Calculated properties

According to DFT-PBE, tetragonal WMoO6 in #99 has a lattice parameter along the a axis of 5.313 Å and a c lattice constant of 4.107 Å.
At the MACE-MPA-0 (machine-learned potential) level, Zn3CdSSeTe2 in Pmm2 shows a modulus of rigidity (Hill average) of 19.86 GPa, a Young's modulus (Voigt–Reuss–Hill average) of 52.38 GPa, a highest zone-center phonon frequency of the computed cell of 251.1 cm^-1, a mixing energy relative to Cd4SSeTe2 and Zn4SSeTe2 in the Pmm2 structure of 4.921 meV/atom, a ν (Hill average) of 0.319 and a polycrystalline longitudinal elastic wave velocity vl of 3.818 km/s.
At the DFT-PBEsol level, a neutral Te monovacancy in trigonal CdTe in #156 (36-atom cell, Cd-rich) shows a formation energy of 1.85 eV.
At the DFT-PBEsol level, a neutral S monovacancy (site 3 of 3) in trigonal Cd4S3Se in #156 (32-atom cell, from the pure elements) shows a formation energy of 2.80 eV.
At the rev-vdW-DF2 level, an atomically thin sheet of beta-InSe (3 layers) shows a calculated direct band gap of 0.811 eV. When bulk InSe (P63/mmc) is measured, the band gap is 1.28 eV.
According to optB88-vdW, a slab model of the (110) surface of YPtCd (about 8 Å thick, with Mg for the outermost Cd) has a density of states N(E) averaged over approximately EF ± 0.2 eV of 0.619 states/eV per atom.
According to GW (G0W0@PBE), cubic BeTe in #216 has a calculated VBM–CBM gap of 2.69 eV. In the lab, it shows a band gap of 2.8 eV (zinc blende, 300 K, indirect, optical reflection).
According to DFT-PBE, a neutral Ga monovacancy (next to 1 Ga and 3 Te) in a sheet of Ga2TeSe (36-atom cell) (remark: doubtful) has a work function φ of 4.78 eV.
At the DFT-PBEsol level, a slab model of the (100) surface of Pd3In (about 8 Å thick ({110} on the underlying tetragonal axes), with Mg for the outermost In) shows a mean nearest-neighbour distance of 2.705 Å, a distance between the outermost atomic planes of 6.027 Å and a shortest interatomic distance between a substituted site and the remainder of the film of 2.721 Å.
According to DFT-PBE, a neutral O monovacancy (site 2 of 4) in monoclinic Y2TaNbO8 in #5 (24-atom cell) has an average outward breathing displacement of the defect's nearest neighbours of 0.009 Å and a largest displacement magnitude among host-lattice atoms of 0.094 Å.
At the DFT-r2SCAN level, the (010) surface of Ti2CN in Pmmn (6.4 Å film) (remark: doubtful: it includes the strain energy of another functional's geometry) shows an E_surf of 1.57 J/m2.
At the DFT-r2SCAN level, Bi incorporated on the Se sublattice in trigonal WMoSeTe3 in #156 (1 in 4) (remark: doubtful: it includes the strain energy of another functional's geometry) shows a substitution energy of 1.98 eV.